First-principles data

Compound & Symmetry & System & Theory & Remark & Result & observed \\
\hline
Magnéli phase V4O7 & - & - & optB86b-vdW & - & lattice constant a 5.508 Å; lattice constant b 6.760 Å; lattice constant c 7.005 Å; cell angle α 64.42 degrees; cell angle β 70.68 degrees; cell angle γ 75.21 degrees & a = 5.504 Å (four-circle X-ray diffraction, on the paper's own axes) \\
L21 Pd2HfAl & - & - & PBEsol & - & longitudinal speed of sound 4.29 km/s; transverse speed of sound 1.38 km/s; Debye temperature 186 K & Debye temperature = 177 K (cubic Heusler, calorimetric, heat capacity) \\
RbCu2VS4 & Ama2, no. 40 & - & r2SCAN & - & cohesive energy 4.11 eV per atom & - \\
SrMn2As2 & P-3m1, no. 164 & - & BLYP & - & volume 23.8 Å³/atom & - \\
potassium red bronze (KMo3O9) & - & - & HSEsol & - & formation energy -2.01 eV/atom & - \\
Li2MoO4 & R-3, no. 148 & - & BEEF-vdW & - & lattice constant a 14.559 Å; lattice constant c 9.721 Å & a = 14.24 Å \\
CsCl-type CsAu & Pm-3m, no. 221 & - & r²SCAN+D3 & - & formation energy -0.32 eV/atom & - \\
Mn4Nb2O9 & P-3c1, no. 165 & - & PBE & of the electrons alone, at long wavelengths & refractive index 2.76; birefringence 0.152 & - \\
Mn2SiO4 & Pnma & - & r²SCANh & - & bulk modulus 133 GPa & bulk modulus = 127.88 GPa (olivine, single crystal, 298 K, isothermal, Hill average of single-crystal constants, resonance) \\
LaSbS2Br2 & P2_1/c, no. 14 & - & LAK & - & lattice constant a 8.899 Å; lattice constant b 9.419 Å; lattice constant c 18.045 Å; cell angle β 103.95 degrees & - \\
LuNi & Pnma, no. 62 & - & BEEF-vdW & - & lattice constant a 6.927 Å; lattice constant b 4.123 Å; lattice constant c 5.369 Å & - \\
Heusler Ni2NbGa & - & - & PBEsol & - & lattice constant a 5.911 Å & a = 5.956 Å (experimental value quoted from Waki et al.) \\
FeGa3 & P4_2/mnm, no. 136 & with r2SCAN cell and atomic positions & LAK & - & calculated band gap 0.78 eV & - \\
La2Zr2O7 pyrochlore & - & - & r2SCAN & - & lattice constant a 10.813 Å & a = 10.808 Å (diffraction) \\
LiNb3O8 & P21/c & - & HSE06+D3 & - & calculated least direct gap 4.81 eV & band gap = 3.76 eV (powder, diffuse reflectance) \\
rhombohedral Cs4PbBr6 & - & - & LAK & without LO-TO splitting & highest zone-center phonon frequency 125 cm-1 & Cs4PbBr6 (R-3c): highest zone-centre phonon = 126 cm⁻¹ (film, Raman spectroscopy) \\
ZrTe3O8 & Ia-3, no. 206 & - & r²SCANh & - & volume 15.3 Å³/atom & volume = 15.06 Å³/atom (293 K, diffraction) \\
hexagonal perovskite Ba5Ta4O15 & - & - & HSE06 & - & formation energy -3.12 eV/atom & - \\
rhombohedral SbI3 & R-3, no. 148 & r2SCAN+rVV10 optimized structure & DD-r²SCANH with spin-orbit coupling & - & calculated band gap 2.45 eV & band gap = 2.2 eV \\
ScSI & Pmmn & on the r2SCAN+rVV10 structure & QSGW with the vertex & - & calculated least direct gap 3.33 eV & - \\
MnWO4 & P2/c, no. 13 & - & HSE06+D3 & D3 may have made this false; near a switch in D3 & elastic constant C33 282 GPa; elastic constant C44 68.9 GPa; elastic constant C66 37.1 GPa & - \\
chalcopyrite MgSiP2 & - & - & vdW-DF-cx & - & calculated least direct gap 1.24 eV & band gap = 2.03 eV (chalcopyrite) \\
rock-salt SnTe & - & with r2SCAN cell and atomic positions & G₀W₀@HSE06 & - & calculated least direct gap 0.33 eV & band gap = 0.18 eV (rock salt) \\
Ag2PdO2 & Immm, no. 71 & - & vdW-DF-cx & - & volume 13.4 Å³/atom & volume = 13.56 Å³/atom (diffraction) \\
Sr2PbO4-type Cd2SnO4 & - & - & PBE & - & formation energy -1.30 eV/atom & - \\
α-P4S3 & - & - & SCAN & - & volume 26.2 Å³/atom & volume = 24.29 Å³/atom (diffraction) \\
Ti2Ag & I4/mmm, no. 139 & - & vdW-DF3-opt2 & - & volume 16.9 Å³/atom & - \\
rutile GeO2 & P42/mnm & - & revPBE & - & lattice constant a 4.523 Å; lattice constant c 2.912 Å & a = 4.403, c = 2.865 Å (rutile) \\
osbornite (TiN) & - & - & r²SCAN+D4 & the same as its TO mode, since it is a metal in this method & LO phonon at Γ 530 cm⁻¹ & - \\
CeSi & Pnma, no. 62 & - & r²SCAN0 & - & formation energy -0.95 eV/atom & - \\
demicheleite-(I) (BiSI) & Pnma, no. 62 & - & PBE & it relaxed far from the starting structure & formation energy -0.41 eV/atom & formation enthalpy = -121.7 kJ/mol (powder, 298 K, EMF of concentration cells) \\
L12 Fe3Pt & - & - & rev-vdW-DF2 & - & formation energy -0.05 eV/atom & - \\